Simulation summary

cubic Rb<sub>2</sub>LiLuF<sub>6</sub> [Fm-3m] by LDA → mean atomic volume 14.1 A^3/atom
Ta5C2Ge2Sn [R3m] by r2SCAN (remark: without LO-TO splitting) → highest Γ-point phonon frequency 680 cm^-1
MgCdSeTe [R3m] by PBEsol on HSE06 bands + spin-orbit coupling (remark: doubtful) → electron mobility averaged over all directions at 300 K 468.9 cm² V⁻¹ s⁻¹, μ<sub>n</sub> (⊥ c, T = 300 K) 463.7 cm² V⁻¹ s⁻¹
La4Mg3Ga [R-3m] by BEEF-vdW → theoretical energy gap 0.00 eV
cubic Mg<sub>3</sub>Au<sub>4</sub>Sn [Im-3m] by PET-OMat-S (machine-learned potential) → heat of formation -0.48 eV/atom
orthorhombic NbRu<sub>3</sub>RhAl<sub>3</sub> [Amm2] by rSCAN → density of states within about 0.2 eV of the Fermi energy 0.301 states/eV per atom
TiVN [P4/nmm] by MACE-MPA-0 (machine-learned potential) → frequency of the lowest Γ-point optical mode (negative values denote imaginary frequencies) 162.1 cm^-1
tetragonal CdHgSe<sub>2</sub> [P4/mmm] by r2SCAN (remark: doubtful) → ΔH<sub>mix</sub> relative to CdSe (Fm-3m) and HgSe (Fm-3m) 6.316 meV/atom
CsAlSe3 [Cc], +0.8% biaxial strain in the (001) plane by r2SCAN → elastic strain energy 0.224 meV/atom, mean biaxial stress (tension positive) 0.159 GPa
hexagonal NaBeSb [P6<sub>3</sub>/mmc] by MACE-MPA-0 (machine-learned potential) → mean atomic volume 23.6 A^3/atom; vs observed: volume 23.10 Å³/atom (diffraction)
rhombohedral copper aluminum ditelluride [R-3m] by HSE12s → density of states within about 0.2 eV of the Fermi energy 0.313 states/eV per atom, avg. Fermi velocity v<sub>F</sub> 5.695 10⁵ m/s
tetragonal WRuAl<sub>2</sub> [P4/mmm] by r2SCAN → density of states within about 0.2 eV of the Fermi energy 0.633 states/eV per atom, avg. Fermi velocity v<sub>F</sub> 5.119 10⁵ m/s, polarization-averaged intraband plasma energy 6.163 eV, basal-plane Drude plasma energy ħω_p 7.009 eV, c-axis Drude plasma frequency 3.964 eV, direction-averaged ρλ 7.962 10⁻¹⁶ Ω m²
tetragonal LiCu<sub>2</sub>Sb<sub>2</sub> [I4/mmm] by r2SCAN → density ρ 6.004 g/cm³, average nearest-neighbor distance 2.736 Å, lattice constant a 4.280 Å, cell parameter along the c axis 11.40 Å, avg. NN distance at the Sb site (5 neighbors) 2.628 Å
cubic HfFe<sub>4</sub>Au [F-43m] by LDA → density of states within about 0.2 eV of the Fermi energy 1.106 states/eV per atom, spin polarization ratio near the Fermi energy -17.61 %, highest spin magnetic moment among all atomic sites 1.520 Bohr magnetons
rhombohedral Ba<sub>2</sub>CuO<sub>2</sub>Cl [R-3m] by HSE06 → lattice constant a 4.258 Å, cell parameter along the c axis 28.77 Å, density ρ 4.473 g/cm³, average nearest-neighbor distance 2.312 Å, average distance from Cu to its 2 nearest neighbors 1.801 Å; vs observed: a = 4.264, c = 28.57 Å (X-ray diffraction)
orthorhombic VWIr<sub>2</sub> [Cmmm] by r2SCAN → electrical resistivity at 300 K 15.5 μΩ-cm
trigonal TiSn<sub>3</sub>SSe<sub>7</sub> [P3m1] by TASK → directionally averaged hole effective mass (harmonic mean) 0.245 m_0
trigonal Cs<sub>3</sub>NaMoWO<sub>8</sub> [P3m1] by WC (remark: doubtful: it includes the strain energy of another functional's geometry) → ΔH<sub>mix</sub> relative to Cs<sub>3</sub>NaMo<sub>2</sub>O<sub>8</sub> (P-3m1) and Cs<sub>3</sub>NaW<sub>2</sub>O<sub>8</sub> (P-3m1) 0.056 meV/atom
2H-tungsten diselenide, +2.25% biaxial strain parallel to (0001) by r2SCANh → theoretical energy gap 1.32 eV; vs observed: WSe2 (P63/mmc): band gap 1.2 eV (n-type)
monoclinic nickel metaphosphate [C2/m], at the lattice parameters of NiV<sub>2</sub>O<sub>6</sub> by HSE06 (remark: doubtful: this method may have relaxed the cell to another structure than the given one) → theoretical energy gap 4.27 eV
tetragonal Ba<sub>4</sub>SbTe<sub>2</sub>Br [I4/mmm] by PBEsol → directionally averaged hole effective mass (harmonic mean) 0.322 m_0, Hill-averaged shear modulus G<sub>H</sub> 16.34 GPa, VRH Young's modulus 41.25 GPa, second-order elastic constant C<sub>11</sub> 75.66 GPa, second-order elastic constant C<sub>12</sub> 7.96 GPa
cubic niobium monoxide [Pm-3m], ε_[111] = +0.5%, uniaxial by LDA → mean atomic volume 12.3 A^3/atom; vs observed: unstrained NbO (Pm-3m): volume 12.44 Å³/atom (diffraction)
Li2GeO3 [Cc] by HSE06 → theoretical E<sub>g</sub> (direct) 5.456 eV; vs observed: Li2GeO3 (Cmc21): optical gap 6.0 eV
hexagonal Ru<sub>5</sub>Ni [P-6m2] by rev-vdW-DF2 → mean atomic volume 13.1 A^3/atom